Computed values

When the cesium rhenium chloride CsReCl6 (space group #166) (at 2 gigapascals) is calculated with r²SCAN, the mean atomic volume is 27.8 A^3/atom.
We ran PET-OMAD-S (machine-learned potential) on CdAs2 (space group I4122) (+1.6% biaxial strain in the (100) plane) and found that its mean atomic volume is 25.0 A^3/atom.
We ran PBEsol on Co2Pt2NiAl (space group C2/m) (+1.5% uniaxial strain along [001]) and found that its mean atomic volume is 12.6 A^3/atom.
When intermetallic MoW6 (space group #12) is calculated with WC, the mean atomic volume is 15.8 A^3/atom.
When Ag2SnSbSe4 (space group #10) is calculated with PET-OMat-S (machine-learned potential), the mean atomic volume is 23.9 A^3/atom.
When ordered Mg1.5Zn0.5Cu (space group #65) is calculated with PBEsol, the mean atomic volume is 15.7 A^3/atom.
We ran PBEsol on the sodium copper nitride Na5CuN2 (space group #139) (uniaxial [001] strain of +1%) and found that its mean atomic volume is 23.1 A^3/atom.
When LiCd2GaS4 (space group I-4) (+4.5% biaxial strain in the (001) plane) is calculated with HSE06, the mean atomic volume is 23.2 A^3/atom.
Experimentally, unstrained CuGaO2 (Pna21) has a volume of 11.90 Å³/atom (293 K, diffraction). When beta-CuGaO2 (uniaxial [001] strain of -1.6%) is calculated with PBEsol, the mean atomic volume is 11.6 A^3/atom.
Experiment gives SnO2 (P42/mnm) a volume of 11.97 Å³/atom (diffraction). When rutile SnO2 (space group #136) is calculated with PBEsol, the mean atomic volume is 12.2 A^3/atom.
In experiments on C26H10N4 (P-1) at ambient pressure, the volume is 12.45 Å³/atom (100 K, diffraction). We ran r2SCAN+D3(BJ) on C26H10N4 (space group #2) (at 4 gigapascals) and found that its mean atomic volume is 9.0 A^3/atom.
We ran GFN1-xTB (tight binding) on Ga4Al3As7 (space group R3) (at 2 GPa) and found that its mean atomic volume is 22.3 A^3/atom.
When ordered SrHgIn0.5Ga2.5 (space group #5) is calculated with PBEsol, the mean atomic volume is 22.7 A^3/atom.
When ZnTe (F-43m) is measured, the volume is 28.08 Å³/atom (diffraction). When the zinc telluride ZnTe (space group #160) is calculated with LDA, the mean atomic volume is 27.1 A^3/atom.
When intermetallic Au4CuBi4 (space group #121) (at 6 gigapascals) is calculated with r²SCAN, the mean atomic volume is 22.7 A^3/atom.
When Hg3TeSe2 (space group #36) (uniaxial [001] strain of -1%) is calculated with GAM, the mean atomic volume is 34.9 A^3/atom.
We ran PET-OMAD-S (machine-learned potential) on the silver indium antimonide Ag3InSb2 (space group #63) and found that its mean atomic volume is 22.7 A^3/atom.
We ran r²SCAN on Rh4Pd5 (space group I4/mmm) and found that its mean atomic volume is 14.4 A^3/atom.
When A15 Cr3Ge (uniaxial [111] strain of +1%) is calculated with PBEsol, the mean atomic volume is 11.7 A^3/atom.
When intermetallic Cu5Au5Sn2 (space group #3) (at 2.5 gigapascals) is calculated with SevenNet-l3i5 (machine-learned potential), the mean atomic volume is 16.1 A^3/atom.
When SnPbSeTe (space group I-4m2) is calculated with PBEsol, the mean atomic volume is 30.0 A^3/atom.
We ran PET-OMAD-S (machine-learned potential) on the iridium platinum palladium silicide IrPt2PdSi4 (space group #6) (under biaxial strain of +2% in the (010) plane) and found that its mean atomic volume is 14.7 A^3/atom.
When intermetallic Eu2Zn7Al (space group #115) (uniaxial [110] strain of +2%) is calculated with HSE06, the mean atomic volume is 20.6 A^3/atom.
We ran PBEsol on ordered CdSnS0.5Te1.5 (space group #123) and found that its mean atomic volume is 27.0 A^3/atom.
When SiN2 (space group Pa-3) is calculated with mBEEF, the mean atomic volume is 7.2 A^3/atom.
When intermetallic URhGa5 (space group #123) (uniaxial [100] strain of +2.4%) is calculated with MACE-MPA-0 (machine-learned potential), the mean atomic volume is 18.6 A^3/atom.
When intermetallic Co2Pt2Ni7 (space group #12) is calculated with PBEsol, the mean atomic volume is 11.3 A^3/atom.
We ran LDA on the rhenium boride ReB2 (space group #194) and found that its mean atomic volume is 8.6 A^3/atom.
When InGeSb (space group #160) is calculated with LDA, the mean atomic volume is 25.5 A^3/atom.
In experiments on unstrained La2Zr2O7 (Fd-3m), the volume is 14.26 Å³/atom (diffraction). We ran PBEsol on La2Zr2O7 pyrochlore (under biaxial strain of -1.2% in the (111) plane) and found that its mean atomic volume is 13.9 A^3/atom.
When ZrMo3S8 (space group Imm2) (+1% biaxial strain in the (010) plane) is calculated with rev-vdW-DF2, the mean atomic volume is 19.0 A^3/atom.
When V3Si (Pm-3n) is measured, the volume is 13.30 Å³/atom (diffraction). When A15 V3Si (space group Pm-3n) is calculated with PBEsol, the mean atomic volume is 12.6 A^3/atom.